MoPt5 (space group P-62m), (10-10) facet, slab thickness = 12.4 Å by r2SCAN+SOC => electronic DOS in a window of about ±0.2 eV centered on the Fermi energy 1.022 states/eV per atom
MgTi3Co4 (space group R-3m), neutral Ti-on-Mg antisite, 32-atom cell by PBEsol => electronic DOS in a window of about ±0.4 eV centered on the Fermi energy 0.857 states/eV per atom, spin polarisation in the vicinity of the Fermi level 16.95 %, net magnetic moment of the simulation cell (spin only) 8.332 μ_B, maximum site-projected spin moment 0.813 μ_B
YMn2Ge2 (space group I4/mmm) by PBEsol => electronic DOS in a window of about ±0.2 eV centered on the Fermi energy 0.572 states/eV per atom, spin polarisation in the vicinity of the Fermi level -24.91 %, maximum site-projected spin moment 2.005 μ_B [measured: ordered moment 2.23 μB (for Mn, 2 K, neutron powder diffraction)]
TiMoC (space group R3m), B_C (site 2 of 2), substituted fraction x = 1/8 by WC => electronic DOS in a window of about ±0.4 eV centered on the Fermi energy 0.764 states/eV per atom
YSc6N7 (space group Immm), neutral Sc vacancy (site 2 of 3), 28-atom cell, from the pure elements by PBEsol => formation enthalpy 10.04 eV
Ti6IrCo (space group I4/mmm), (100) surface, 4.3 Å film by r²SCAN => surface formation energy 1.97 J/m2
Ca2ZnO3 (space group Immm), V_O^{×} (site 1 of 2), relative to the pure elements, supercell of 30 atoms by HSE06 => formation enthalpy 5.65 eV
TiW2Mn (space group F-43m), (110) facet, slab thickness = 6.5 Å by rMS-RPBEl => magnetic moment per atom 0.36 μB/atom
oP10-FeB4, (001) facet, slab thickness = 4.5 Å by PBEsol => mean nearest-neighbour distance 1.720 Å, height difference between the highest and lowest nuclei in the film 2.807 Å, shortest interatomic distance 1.657 Å
InBi (space group Pmmn), (010) facet, slab thickness = 8.5 Å by HISS+SOC (remark: doubtful: it includes the strain energy of another functional's geometry) => surface formation energy 0.33 J/m2
CsMgBr3 (space group P6_3/mmc) by r2SCAN+D3(BJ) => calculated widest band gap in the vicinity of the Fermi level 4.920 eV, calculated energy of the lowest unoccupied state relative to the highest occupied state 4.920 eV
TiMo3W2PtAl (space group Pm) by EAM (force field) => atomic volume 16.5 Å³ per atom
La8P4S3 (space group C2/m), V_S^{×} (site 1 of 2), calculated in a cell of 30 atoms by r²SCAN => electronic DOS in a window of about ±0.4 eV centered on the Fermi energy 0.627 states/eV per atom
Fe4Rh4Ni5 (space group P-1) by PBEsol => cell length a 3.637 Å, lattice constant b 6.746 Å, c-axis lattice parameter 6.746 Å
MgZr3Ti2 (space group P4/mmm), V_Ti^{×}, relative to the pure elements, supercell of 24 atoms by HSE06 (remark: doubtful: it includes the strain energy of another functional's geometry) => formation enthalpy 2.16 eV
GaBAs2 (space group I-42d), Ga_i^{×}, relative to the pure elements, supercell of 64 atoms by r2SCAN+D3(BJ)-ATM (remark: doubtful) => formation enthalpy 4.99 eV
CaPtAs (space group Pmc2_1) by PET-OMat-S (machine-learned potential) => atomic volume 21.8 Å³ per atom
InGaN2 (space group Pm), Zn substituting for In (site 2 of 3), 1 in 6 by r²SCAN => substitution energy 1.22 eV
Hf6GeAs2 (space group P31m), Ge_As^{×}, calculated in a cell of 27 atoms by PBEsol => electronic DOS in a window of about ±0.4 eV centered on the Fermi energy 0.367 states/eV per atom
LaLuO3 (space group R-3), (10-11) facet, slab thickness = 9.6 Å by HSE06 => mean nearest-neighbour distance 2.172 Å, height difference between the highest and lowest nuclei in the film 8.915 Å, shortest interatomic distance 2.089 Å
MgAuP (space group P3m1), V_P^{×} (7-fold site), calculated in a cell of 24 atoms by r²SCAN => average displacement of first-nearest-neighbor atoms away from the defect site 0.145 Å, largest displacement of a host atom 0.438 Å
Rb2MgHF3 (space group Immm) by LDA => electron effective mass 0.70 mₑ
VPd (space group Pnma), (110) facet, slab thickness = 5.9 Å by r²SCAN (remark: doubtful) => magnetic moment per atom 0.57 μB/atom
LaCuZnGa2 (space group I-4m2) by PET-MAD-S 1.6 (machine-learned potential) => B0 80 GPa
InGa2Al5N8 (space group P-4m2), neutral Ga vacancy, 32-atom cell by r²SCAN => net magnetic moment of the simulation cell (spin only) 3 μ_B, maximum site-projected spin moment 0.582 μ_B
Hf4P3O (space group Cmmm) by r²SCAN => atomic volume 16.3 Å³ per atom
In2AsBi (space group I-42d), (110) facet, slab thickness = 4.6 Å by r²SCAN => calculated minimum direct energy gap 1.637 eV
ordered Hf0.5Ti0.5N (space group Pmmn), (010) facet, slab thickness = 4.4 Å by r²SCAN => mean nearest-neighbour distance 2.131 Å, height difference between the highest and lowest nuclei in the film 2.432 Å, shortest interatomic distance 2.109 Å
Ta2NiAl3 (space group R-3m) by HSE06 => electronic DOS in a window of about ±0.4 eV centered on the Fermi energy 0.346 states/eV per atom
SrMg2H6 (space group P-31m), (10-11) surface, 10.0 Å film by LAK (remark: doubtful: it includes the strain energy of another functional's geometry) => surface formation energy 0.49 J/m2
Ba3Ge2Si2 (space group Immm), neutral Ge vacancy, 35-atom cell by r²SCAN => average displacement of first-nearest-neighbor atoms away from the defect site -0.016 Å, largest displacement of a host atom 0.113 Å
SnSi3CGe3 (space group Amm2), (010) facet, slab thickness = 12.3 Å by HSE06 => electronic DOS in a window of about ±0.2 eV centered on the Fermi energy 0.220 states/eV per atom